DFT results

BiSbTe2O7 (space group C2/m) was studied in MACE-MPA-0 (machine-learned potential), where its volume equals 17.5 Å³/atom.

Within PBE+U, Gd7Cu8Ge10 (space group Cmmm) is found to have a volume of 18.7 Å³/atom.

γ-magnesium orthogermanate (at a pressure of 2.5 GPa) was studied in WC, where its volume equals 10.1 Å³/atom. In experiments on Mg2GeO4 (Fd-3m) at ambient pressure, the volume is 10.01 Å³/atom (diffraction).

Mg5ZrTa3 (space group C2/c) was studied in r2SCAN meta-GGA, where its volume equals 20.5 Å³/atom.

Rb2NiPbO4 (space group P2/m) was studied in CHGNet 0.3.0 (machine-learned potential), where its volume equals 15.7 Å³/atom.

TiFe4In (space group F-43m) ((111) biaxial strain, ε = +2.4%) was studied in r2SCAN meta-GGA (remark: doubtful), where its volume equals 14.3 Å³/atom.

CoCuSb3 (space group P63mc) was studied in r2SCAN meta-GGA, where its volume equals 20.2 Å³/atom.

Within DFT-LDA, MgYRh2Si2 (space group P-3m1) is found to have a volume of 16.1 Å³/atom.

Within PET-OMat-S (machine-learned potential), MgCd3S2TeSe (space group Pm) is found to have a volume of 28.7 Å³/atom.

H4Hg2P2BrCl (space group Pmm2) was studied in r²SCAN+D3(BJ), where its volume equals 20.1 Å³/atom.

Within SevenNet-l3i5+D3(BJ) (machine-learned potential), Sn3Si (space group Imm2) (at a pressure of 1.5 GPa) is found to have a volume of 29.7 Å³/atom.

Within DFT (PBEsol), Rh3Co13 (space group Cmm2) ((010) biaxial strain, ε = +2%) is found to have a volume of 11.3 Å³/atom.

WSiO4 (space group Pmm2) (Pmm2-ordered, unlike-pair fraction 40%) was studied in CHGNet 0.3.0 (machine-learned potential) (remark: doubtful), where its volume equals 10.4 Å³/atom.

Na2CdBr4 (space group Cmmm) (ε_[001] = -1.5%, uniaxial) was studied in DFT-LDA, where its volume equals 26.7 Å³/atom.

Within HSE06 hybrid DFT, Mg2HfTiN4 (space group P-1) (P2/m order) is found to have a volume of 10.4 Å³/atom.

FeNiAl2 (space group P4/mmm) was studied in EAM (force field), where its volume equals 13.3 Å³/atom.

NbPt3S3Se5 (space group P3m1) (ε_[0001] = +2.25%, uniaxial) was studied in rVV10, where its volume equals 21.8 Å³/atom.

Within r2SCAN meta-GGA, In2Ga2PSb3 (space group P3m1) ((0001) biaxial strain, ε = -1.6%) is found to have a volume of 29.0 Å³/atom.

Fe7Pd (space group I4/mmm) was studied in DFT (PBEsol), where its volume equals 11.7 Å³/atom.

Ruddlesden-Popper Sr2HfO4 was studied in DFT (PBEsol), where its volume equals 15.0 Å³/atom.

SrMn2Al9 (space group P6/mmm) was studied in BEEF-vdW, where its volume equals 18.3 Å³/atom.

Within AM05, Ba3FeSn2O9 (space group P-3m1) (at a pressure of 10 GPa) is found to have a volume of 12.8 Å³/atom.

Within r²SCAN+SOC, Ag3VTe4 (space group P-43m) is found to have a volume of 32.8 Å³/atom.

Ba2SrIn3Ge3H3 (space group R3) was studied in DFT (PBEsol), where its volume equals 22.3 Å³/atom.

Within rVV10, C7H6N2 (space group P21) is found to have a volume of 9.3 Å³/atom. In experiments on it, the volume is 9.55 Å³/atom (110 K, diffraction).

C12H6Te6 (space group C2/c) was studied in rVV10, where its volume equals 17.7 Å³/atom.

Within DFT-LDA, Cs2KIrO6 (space group Fm-3m) is found to have a volume of 16.6 Å³/atom.

zinc-blende GaN (space group F-43m) (-2.4% uniaxial strain along [110]) was studied in Tersoff (force field), where its volume equals 11.3 Å³/atom. In the lab, unstrained GaN (P63mc) shows a volume of 11.52 Å³/atom (diffraction).

Pb2Cd2S3Se (space group Pmm2) was studied in WC, where its volume equals 30.2 Å³/atom.

AsS2 (space group C2/m) (ε_[010] = +1%, uniaxial) was studied in rev-vdW-DF2 (remark: doubtful: the cell may not be fully relaxed), where its volume equals 22.9 Å³/atom.

Ru2NiCu5 (space group P3m1) was studied in PET-OMat-S (machine-learned potential), where its volume equals 12.4 Å³/atom.

Within MEAM (force field), MnNi7 (space group Fm-3m) (at a pressure of 4 GPa) is found to have a volume of 10.9 Å³/atom.